crystal & space group & case & expt. & method & result \\
\hline
TaNbC & P-1, triclinic & - & - & DFT-PBEsol & lattice constant a 3.102 Å; lattice constant b 5.377 Å; lattice constant c 5.829 Å; density 11.54 g/cm³; mean distance to the nearest neighbour 2.176 Å; mean distance from Nb to its 3 nearest neighbours 2.184 Å \\
Ti5Rh3 & Im-3m & - & - & DFT-r2SCAN & lattice constant a 6.206 Å; density 7.616 g/cm³; mean distance to the nearest neighbour 2.687 Å \\
InGa2AsSb2 & I-4m2 & - & - & DFT-r2SCAN & lattice constant a 4.322 Å; lattice constant c 18.47 Å; density 5.515 g/cm³; mean distance to the nearest neighbour 2.616 Å \\
La3N2S & C2/m, monoclinic & - & - & DFT-r2SCAN & lattice constant a 6.640 Å; lattice constant b 3.830 Å; lattice constant c 9.792 Å; density 6.359 g/cm³; mean distance to the nearest neighbour 2.666 Å; mean distance from S to its 6 nearest neighbours 2.972 Å \\
TaNb2W3C3 & P3m1, trigonal & - & - & DFT-r2SCAN & lattice constant a 3.093 Å; lattice constant c 14.32 Å; density 13.35 g/cm³; mean distance to the nearest neighbour 2.145 Å \\
Y2Sc2InN5 & Immm, orthorhombic & - & - & DFT-HSE06 & lattice constant a 3.312 Å; lattice constant b 4.693 Å; lattice constant c 16.57 Å; density 5.834 g/cm³; mean distance to the nearest neighbour 2.300 Å \\
Ag2ZnSiO4 & Pc, monoclinic & -0.5% uniaxial deformation along [001] & Ag2ZnSiO4 (Pc): a = 5.42 Å (powder X-ray diffraction, on the paper's own axes) & DFT-HSE06 & lattice constant a 5.464 Å; lattice constant b 5.549 Å; lattice constant c 8.770 Å; density 5.879 g/cm³; mean distance to the nearest neighbour 1.853 Å; shortest distance from O to its first shell of neighbours 1.632 Å \\
ferroelectric LiTaO3 & R3c, rhombohedral & -1.5% uniaxial deformation along [0001] & unstrained LiTaO3 (R3c): a = 5.154, c = 13.784 Å (298 K, melt Ta/Li ratio 1.000); unstrained LiTaO3 (trigonal (3m), R3c): density = 7.46 g/cm³ (single crystal) & DFT-r2SCAN & lattice constant a 5.159 Å; lattice constant c 13.59 Å; density 7.500 g/cm³; mean distance to the nearest neighbour 1.937 Å; shortest distance from Ta to its first shell of neighbours 1.912 Å; longest distance from Ta to its first shell of neighbours 2.063 Å \\
Y2LuAlO & P4/mmm, tetragonal & 15 GPa & - & DFT-r2SCAN & lattice constant a 4.531 Å; lattice constant c 4.388 Å; density 7.296 g/cm³; mean distance to the nearest neighbour 2.414 Å; shortest distance from Lu to its first shell of neighbours 2.194 Å; longest distance from Lu to its first shell of neighbours 2.194 Å \\
KAlSeTe & I212121, orthorhombic & +2.4% uniaxial deformation along [010] & - & DFT-r2SCAN & lattice constant a 7.297 Å; lattice constant b 7.810 Å; lattice constant c 9.222 Å; density 3.446 g/cm³; mean distance to the nearest neighbour 2.708 Å; shortest distance from Te to its first shell of neighbours 2.634 Å \\
LuFBr2 & Immm, orthorhombic & - & - & r²SCAN+D3(BJ) & lattice constant a 3.977 Å; lattice constant b 4.233 Å; lattice constant c 12.97 Å; density 5.381 g/cm³; mean distance to the nearest neighbour 2.433 Å; mean distance from Lu to its 2 nearest neighbours 2.117 Å \\
hexagonal WSi2 & - & +1% uniaxial deformation along [1-100] & unstrained WSi2 (CrSi2 type (C40), P6222): density = 10.12 g/cm³ (X-ray density); unstrained WSi2 (CrSi2 type, hexagonal, P6222): a = 4.614, c = 6.414 Å (300 K) & DFT-r2SCAN & lattice constant a 4.613 Å; lattice constant c 6.588 Å; density 9.899 g/cm³; mean distance to the nearest neighbour 2.558 Å; shortest distance from Si to its first shell of neighbours 2.552 Å; longest distance from Si to its first shell of neighbours 2.698 Å \\
ordered ZnAl1.5In0.5O4 & R-3m, rhombohedral & - & - & DFT-r2SCAN & lattice constant a 5.784 Å; lattice constant c 14.82 Å; density 5.274 g/cm³; mean distance to the nearest neighbour 1.943 Å \\
ordered IrAsTe0.25Se0.75 & R3, rhombohedral & - & - & DFT-HSE06 & lattice constant a 8.529 Å; lattice constant c 10.30 Å; density 11.00 g/cm³; mean distance to the nearest neighbour 2.457 Å \\
MgZn2O3 & I-4m2, tetragonal & 15 GPa & - & DFT-r2SCAN & lattice constant a 3.164 Å; lattice constant c 12.99 Å; density 5.183 g/cm³; mean distance to the nearest neighbour 1.913 Å; shortest distance from Zn to its first shell of neighbours 1.923 Å; longest distance from Zn to its first shell of neighbours 1.926 Å \\
ordered AlAs0.6Sb0.4 & Imm2, orthorhombic & +2% biaxial strain parallel to (001) & - & DFT-r2SCAN & lattice constant a 4.240 Å; lattice constant b 21.26 Å; lattice constant c 5.741 Å; density 3.871 g/cm³; mean distance to the nearest neighbour 2.514 Å; shortest distance from Al to its first shell of neighbours 2.480 Å \\
hcp Co & P63/mmc & - & a = 2.507, c = 4.069 Å (ε (hexagonal)), density = 8.9 g/cm³ (hexagonal, 298 K) & DFT-PBEsol & lattice constant a 2.458 Å; lattice constant c 3.966 Å; density 9.435 g/cm³; mean distance to the nearest neighbour 2.438 Å; shortest distance from Co to its first shell of neighbours 2.438 Å; longest distance from Co to its first shell of neighbours 2.458 Å \\
RuB2 & Pmmn & - & a = 4.645, b = 2.865, c = 4.046 Å (orthorhombic layered, puckered boron honeycomb, powder x-ray diffraction, on the paper's own axes), density = 7.567 g/cm³ (X-ray) & DFT-r2SCAN & lattice constant a 2.868 Å; lattice constant b 4.642 Å; lattice constant c 4.039 Å; density 7.577 g/cm³; mean distance to the nearest neighbour 1.931 Å; shortest distance from B to its first shell of neighbours 1.819 Å \\
BaAlGeF & P4/nmm, tetragonal & - & - & DFT-r2SCAN & lattice constant a 4.228 Å; lattice constant c 9.887 Å; density 4.809 g/cm³; mean distance to the nearest neighbour 2.620 Å \\
Nb2InC & R3m & - & Nb2InC (P63/mmc): density = 8.3 g/cm³ (theoretical density from lattice parameters) & DFT-r2SCAN & lattice constant a 3.163 Å; lattice constant c 21.85 Å; density 8.228 g/cm³; mean distance to the nearest neighbour 2.400 Å; mean distance from In to its 12 nearest neighbours 3.103 Å \\
CsHS & P21/m & -0.5% biaxial strain in the (010) plane & - & DFT-r2SCAN & lattice constant a 4.855 Å; lattice constant b 5.416 Å; lattice constant c 7.229 Å; density 2.967 g/cm³; mean distance to the nearest neighbour 1.972 Å; shortest distance from S to its first shell of neighbours 1.344 Å \\
CuSi2P3 & Imm2 & - & - & DFT-r2SCAN & lattice constant a 3.684 Å; lattice constant b 11.03 Å; lattice constant c 5.272 Å; density 3.297 g/cm³; mean distance to the nearest neighbour 2.235 Å \\
ordered BBr0.5I2.5 & Pm, monoclinic & 4 GPa & - & HSE06+D3 & lattice constant a 6.462 Å; lattice constant b 6.522 Å; lattice constant c 6.490 Å; density 5.144 g/cm³; mean distance to the nearest neighbour 2.041 Å; shortest distance from Br to its first shell of neighbours 1.888 Å \\
Sn3GeO8 & C2/m & - & - & DFT-r2SCAN & lattice constant a 9.292 Å; lattice constant b 6.246 Å; lattice constant c 4.694 Å; density 6.788 g/cm³; mean distance to the nearest neighbour 1.961 Å; β of the conventional cell 90.24 ° \\